Simulation summary

AgCuNiSn in Pmm2, point defect In_Sn (site 2 of 2), doped with 12.5% indium by DFT-PBE → density of states within about 0.4 eV of the Fermi level 0.427 states/eV per atom
CN3Zr4 in Cmmm by WC → density of states within about 0.4 eV of the Fermi level 0.295 states/eV per atom
LiAuAsCl in Pmmn by DFT (r2SCAN) → density of states within about 0.4 eV of the Fermi level 0.192 states/eV per atom
TaMoCN in P-6m2, P substituting for N, 1 in 8 by DFT (r2SCAN) → density of states within about 0.4 eV of the Fermi level 0.498 states/eV per atom
α-tungsten silicide by DFT-PBEsol → density of states within about 0.4 eV of the Fermi level 0.132 states/eV per atom
Al11Ga in Amm2 by DFT-PBEsol → density of states within about 0.4 eV of the Fermi level 0.388 states/eV per atom
CGe3 in P-4m2 by GFN1-xTB (tight binding) → density of states within about 0.4 eV of the Fermi level 0.050 states/eV per atom
Ti3NiSi4 in Pm by DFT-PBE → density of states within about 0.4 eV of the Fermi level 0.516 states/eV per atom
MoReS2Te2 in Imm2, point defect S_Mo^{0}, calculated in a cell of 24 atoms by DFT-PBEsol → density of states within about 0.4 eV of the Fermi level 0.401 states/eV per atom
CoSn2 in I4/mcm by DFT-PBE → density of states within about 0.4 eV of the Fermi level 0.529 states/eV per atom
ditantalum silicide in I4/mcm by DFT-PBE → density of states within about 0.4 eV of the Fermi level 0.585 states/eV per atom
CsMn2P2 in I4/mmm by DFT-PBE → density of states within about 0.4 eV of the Fermi level 0.681 states/eV per atom, spin polarisation near the Fermi level -62.02 %, largest spin moment on one atom 1.867 μB [measured: ordered moment 2.94 μB (for Mn, 3.5 K, neutron powder diffraction)]
In3Al2GaAs3Sb3 in Cm, Ge substituting for In (site 2 of 2), 11.1% Ge by SCAN → density of states within about 0.4 eV of the Fermi level 0.114 states/eV per atom
germanium carbide in C2, point defect Ga_Ge (site 1 of 3), 1/15 substitution by optB88-vdW → density of states within about 0.4 eV of the Fermi level 0.259 states/eV per atom
1T-TiSe2 in P-3m1, As substituting for Se, 25% As by r²SCAN+D3(BJ) → density of states within about 0.4 eV of the Fermi level 0.402 states/eV per atom
C6Nb2TaV3 in P-6 by DFT (LDA) → density of states within about 0.4 eV of the Fermi level 0.529 states/eV per atom
NiAl in R-3m, under +1.6% of biaxial strain in the (0001) plane ({111} on the underlying cubic axes) by rev-vdW-DF2 → density of states within about 0.4 eV of the Fermi level 0.502 states/eV per atom
CHfN2Ti2 in P-3m1, vanadium on the Ti site, 1/8 substitution by DFT-PBE → density of states within about 0.4 eV of the Fermi level 0.324 states/eV per atom
Se2TaTe2W in P3m1, point defect Sb_Te (next to 3 Ta), 1/8 substitution by PBE+D3(BJ) (remark: doubtful: the average over energy may be far from the value at the Fermi level itself, and can even change the other way) → density of states within about 0.4 eV of the Fermi level 0.417 states/eV per atom
NbPt2Si3 in Pmc21, Ta substituting for Nb, 1 in 4 by optB88-vdW → density of states within about 0.4 eV of the Fermi level 0.306 states/eV per atom
Al6Pt2Ti in C2/m by DFT-PBE → density of states within about 0.4 eV of the Fermi level 0.604 states/eV per atom
MoNbS4 in P-6m2, point defect Ta_Mo, 1/4 substitution by optB88-vdW (remark: doubtful) → density of states within about 0.4 eV of the Fermi level 0.481 states/eV per atom
ThCr2Si2-type Ir2Si2Y, point defect Ge_Si, 1/10 substitution by DFT (LDA) → density of states within about 0.4 eV of the Fermi level 0.324 states/eV per atom
C3GeSi4 in Pm, point defect B_Si (next to 4 C), 1/16 substitution by DFT (r2SCAN) → density of states within about 0.4 eV of the Fermi level 0.062 states/eV per atom